Computed values

Formula, Symmetry, Case, Functional, Remark, Result, experiment
CsNO3-II, -, -, revPBE, it relaxed far from the starting structure, calculated E_g (direct) 3.40 eV, -
rock-salt TiN, Fm-3m, -, revPBE+D3, -, zone-centre transverse optical phonon frequency 556 cm^-1, -
BeTe, F-43m, on the r2SCAN structure, HSE06 with spin-orbit coupling, -, calculated VBM–CBM gap 2.4 eV, band gap = 2.8 eV
As1 Se3 Tl3, "R3m, no. 160", geometry: r2SCAN-rVV10, an optimally tuned hybrid with spin-orbit coupling, -, calculated VBM–CBM gap 1.0 eV, band gap = 1.3 eV
Eu1 K2 Se5 Si1, "P2_1/c, no. 14", -, PBE0, -, magnetic moment 0.8 μB/atom, -
elpasolite Cs2NaBiCl6, -, -, "r²SCAN, corrected for spin-orbit coupling", -, formation enthalpy -1.8 eV per atom, -
B31 NiSi, -, -, DFT (PBEsol), -, lattice parameter a 5.122 Å; b 3.341 Å; lattice parameter c 5.533 Å, "a = 5.18, b = 3.34, c = 5.62 Å (diffraction, on the paper's own axes)"
Ce1 Rh3, "Pm-3m, no. 221", -, r²SCAN-L, -, magnetic moment 0.0 μB/atom, -
B10 Ba2 O17, "P-1, no. 2", -, r²SCAN0, -, atomic volume 11 A^3/atom, "volume = 10.64 Å³/atom (296 K, diffraction)"
CuAl2-type Mn2B, -, -, r2SCAN meta-GGA, -, spin moment of manganese 2.62 Bohr magnetons; spin moment of boron 0.01 Bohr magnetons, -
KVO3, Pbcm, -, r2SCAN meta-GGA, -, energy required to separate the solid into free neutral atoms 5.35 eV per atom, -
Ruddlesden-Popper Sr2TiO4, "I4/mmm, no. 139", -, vdW-DF-cx, -, lattice parameter a 3.877 Å; lattice parameter c 12.544 Å, "a = 3.879, c = 12.593 Å (tetragonal layered perovskite, powder, from SrCO3 + TiO2, annealed 1100 C, X-ray diffraction)"